Simulation summary

Formula & Space group & Case & Theory & Remark & Result & measured \\
\hline
TaNiAl2 & I-4m2 & -1.5% uniaxial strain along [001] & optB86b-vdW & - & mean atomic volume 14.5 Å^3/atom & - \\
KI & Fm-3m & - & GW (G0W0 from LDA) & - & theoretical E_g 6.05 eV & band gap = 6.3 eV \\
Ho3Mn5Au4Cu2 & Pmmn & - & PBE & - & E_form -0.14 eV atom⁻¹ & - \\
TaZr2C3 (tantalum zirconium carbide) & P-6m2 & - & PBE & - & theoretical E_g 0.00 eV & - \\
cubic Laves phase lanthanum dialuminide & Fd-3m & - & PBEsol & - & density 4.893 g/cm^3; average nearest-neighbor distance 3.014 Å; lattice parameter a 8.060 Å; average distance from the La site to its 16 nearest neighbors 3.379 Å & density = 4.74 g/cm³ (X-ray density), a = 8.149 Å (powder XRD) \\
TiSi3O8 & Immm & - & PBE & - & mean atomic volume 8.7 Å^3/atom & - \\
In3P2As & P3m1 & -1% biaxial strain in the (0001) plane & PBE0 & - & theoretical smallest direct gap 1.834 eV & - \\
AsClCu2 & P-6m2 & P = 8 GPa & PBE+D3(BJ) & - & average DOS within approximately ±0.4 eV of the Fermi level 0.262 states/eV per atom & - \\
ScCu2AlO4 (scandium copper aluminum oxide) & C2/m & [010], [100] shear strain component = +2.25% & PBEsol & - & elastic strain energy 0.458 meV atom⁻¹; shear stress τ 0.597 GPa & - \\
chalcopyrite magnesium silicon nitride & - & - & PBEsol & - & lattice parameter a 4.609 Å; lattice parameter c 7.991 Å; density 3.146 g/cm^3; average nearest-neighbor distance 1.839 Å; shortest Mg nearest-neighbour distance 2.097 Å; distance from magnesium to the furthest atom in its first coordination sphere 2.097 Å & MgSiN2 (Pna21): density = 3140 kg/m³ (ceramic, 300 K) \\
Ta3VO10 (tantalum vanadium oxide) & Pm & P = 2 GPa & PBEsol & - & lattice parameter a 6.105 Å; cell parameter along the b axis 3.716 Å; lattice parameter c 7.157 Å; density 7.717 g/cm^3; average nearest-neighbor distance 1.898 Å; shortest O nearest-neighbour distance 1.801 Å & - \\
C11b AlCr2 & - & +2% strain applied along the [110] axis & PBE & - & average DOS within approximately ±0.2 eV of the Fermi level 0.880 states/eV per atom; avg. Fermi velocity v_F 2.619 10⁵ m/s; elastic strain energy 4.318 meV atom⁻¹; σ (uniaxial, tension positive) 5.676 GPa & - \\
HfZr2V2N5 (hafnium zirconium vanadium nitride) & R-3m & biaxially strained by +3% in the (11-20) plane & PET-MAD-S 1.6 (machine-learned potential) & - & mean atomic volume 11.0 Å^3/atom & - \\
InCu7O4 (indium copper oxide) & C2/m & - & PBEsol & - & shortest Cu nearest-neighbour distance 1.814 Å; distance from copper to the furthest atom in its first coordination sphere 1.843 Å & - \\
As2Ga5P2Sb & I-4m2 & biaxially strained by +3.6% in the (001) plane & PBEsol & doubtful: the gap is so narrow that the bands may be inverted & directionally averaged hole effective mass (harmonic mean) 0.051 mₑ & - \\
Hf2SnO6 (hafnium tin oxide) & Immm & - & PBEsol & doubtful & directionally averaged hole effective mass (harmonic mean) 1.239 mₑ & - \\
lanthanum scandium oxide (LaScO3) & P3m1 & - & HSE06 & - & theoretical smallest direct gap 5.252 eV & LaScO3 (Pnma): band gap = 6.0 eV (onset of optical conductivity) \\
calcium orthosilicate (Ca2SiO4) & P6_3mc & - & PBEsol & - & total-energy difference E − E_Pnma 237.2 meV atom⁻¹ & - \\
lanthanum disilicide (LaSi2) & P4_132 & - & WC & - & E_form -0.50 eV atom⁻¹ & LaSi2 (I41/amd): formation enthalpy = -44.4 kcal/mol (298 K) \\
trilithium vanadate (Li3VO4) & Pmn2_1 & +1.6% axial strain along [010] at fixed cross-section & r2SCAN & - & theoretical E_g 4.29 eV & unstrained Li3VO4 (Pmn21): optical gap = 3.87 eV (single crystal, UV-visible transmission edge) \\
cobalt monosilicide (CoSi) & F-43m & - & PBEsol & - & density 4.551 g/cm^3; average nearest-neighbor distance 2.176 Å; lattice parameter a 5.026 Å; min. NN distance for Co 2.176 Å & CoSi (cubic, P213): density = 6.65 g/cm³ \\
In3Al2P3As2 & Cm & -0.75% biaxial strain in the (001) plane & PBEsol & - & average electron effective mass 0.08 mₑ & - \\
lithium bismuthate (LiBiO3) & R32 & - & SevenNet-l3i5 (machine-learned potential) & - & shear modulus (VRH average) 43.83 GPa; modulus of elasticity (Hill average) 113.0 GPa; highest Γ-point phonon frequency of the simulation cell 611.0 1/cm; relative energy E_rel (reference: R3c ordering) 0.787 meV atom⁻¹ & - \\
Co2Ni2Cu & R-3m & +3% biaxial strain in the (0001) plane & EAM (force field) & - & elastic strain energy 18.84 meV atom⁻¹; ⟨σ_∥⟩ (tension positive) 8.198 GPa & - \\
KBa4Bi3O & I4/mcm & on the lattice of KBa4Sb3O & r²SCAN+D3(BJ)-ATM & - & B_0 33 GPa & - \\
Ruddlesden–Popper Li2Nb2O7Sr & I4/mmm & biaxially strained by +1% in the (001) plane & PBE & - & lattice strain Δd/d_0 of the (001) planes -1.281 % & - \\
Ba2AlTaO6 & Fm-3m & - & PBE & - & directionally averaged hole effective mass (harmonic mean) 1.146 mₑ; shear modulus (VRH average) 100.4 GPa; modulus of elasticity (Hill average) 249.4 GPa; Poisson's ratio (Hill) 0.241; longitudinal sound speed in the polycrystalline material 6.315 km/s & - \\
lead zirconate titanate 50/50 (Pb2ZrTiO6) & P4/mmm & - & PBE & - & E_form -2.37 eV atom⁻¹ & - \\
Cd3SnSe4 & Cmmm & - & vdW-DF-cx & doubtful: it includes the strain energy of another functional's geometry & E_form -0.53 eV atom⁻¹ & - \\
AlB3N3P & Cm & - & PBEsol & - & theoretical smallest direct gap 0.879 eV & - \\
Br2ClCsPb & P4/mmm & - & PBEsol & - & theoretical smallest direct gap 1.482 eV & Br2ClCsPb (alloy, Pnma): band gap = 2.59 eV \\
As2Co2H2O10Pb & C2/m & - & LDA & - & mean atomic volume 10.4 Å^3/atom & - \\